Simulation summary

Within PET-MAD-S 1.6 (machine-learned potential), AgGaB4C4 [P2/m] is found to have a shear modulus (Hill average) of 72.79 GPa and a Young's modulus (Hill average) of 181.6 GPa.

rock-salt lead(II) telluride [No. 225] was studied in DFT-LDA, where its shear modulus (Hill average) equals 29.89 GPa, its Young's modulus (Hill average) equals 74.55 GPa, its Poisson's ratio (Hill average) equals 0.247, its longitudinal speed of sound in a polycrystal equals 3.212 km/s, its transverse speed of sound in a polycrystal equals 1.861 km/s and its elastic Debye temperature equals 193.3 K. Experiment gives it a shear modulus of 23.1 GPa, a Young's modulus of 58 GPa, a Poisson's ratio of 0.28 (rock salt, ultrasonic sound velocity), a longitudinal speed of sound of 2807 m/s, or 2.807 km/s, a transverse speed of sound of 1559 m/s, or 1.559 km/s and a Debye temperature of 135.2 K (rocksalt, powder X-ray diffraction).

Within r2SCAN meta-GGA, MgZnO2 [R-3m] is found to have a shear modulus (Hill average) of 91.68 GPa, a Young's modulus (Hill average) of 234.9 GPa and an energy relative to the Pmc21 structure of -0.85 meV/atom.

Within PET-OMAD-S (machine-learned potential), MoHfCAs [No. 156] is found to have a shear modulus (Hill average) of 101.6 GPa, a Young's modulus (Hill average) of 259.1 GPa, an elastic constant C11 of 294.1 GPa, an elastic constant C12 of 108.3 GPa, an elastic constant C13 of 143.7 GPa and an elastic constant C33 of 372.8 GPa.

Within PET-OMat-S (machine-learned potential), AgZn$_{2}$Sr [No. 123] is found to have a shear modulus (Hill average) of 22.27 GPa, a Young's modulus (Hill average) of 56.66 GPa, an elastic constant C11 of 61.83 GPa, an elastic constant C12 of 26.00 GPa, an elastic constant C13 of 28.65 GPa and an elastic constant C33 of 89.16 GPa.

Within DFT-LDA, AlB$_{2}$N$_{2}$P [No. 8] is found to have a shear modulus (Hill average) of 58.87 GPa, a Young's modulus (Hill average) of 144.9 GPa, a Poisson's ratio (Hill average) of 0.230, a longitudinal speed of sound in a polycrystal of 8.214 km/s and a transverse speed of sound in a polycrystal of 4.862 km/s.

Within DFT-LDA, β-silicon nitride (starting from the P63 structure) is found to have a shear modulus (Hill average) of 121.3 GPa, a Young's modulus (Hill average) of 312.7 GPa, an elastic constant C11 of 418.0 GPa, an elastic constant C12 of 195.8 GPa and an elastic constant C13 of 111.4 GPa. Experimentally, it has a shear modulus of 125 GPa (β, ceramic, isotropic polycrystal), a Young's modulus of 290 GPa (hot-pressed engineering ceramic), a C11 of 433 GPa (β, single crystal), a C12 of 195 GPa (single crystal, Brillouin scattering) and a C13 of 127 GPa (single crystal, Brillouin scattering).

AlGaPN [No. 25] was studied in DFT-LDA, where its shear modulus (Hill average) equals 66.00 GPa, its Young's modulus (Hill average) equals 168.0 GPa, its Poisson's ratio (Hill average) equals 0.273, its Vickers hardness (empirical estimate) equals 9.966 GPa, its longitudinal speed of sound in a polycrystal equals 7.304 km/s and its transverse speed of sound in a polycrystal equals 4.083 km/s.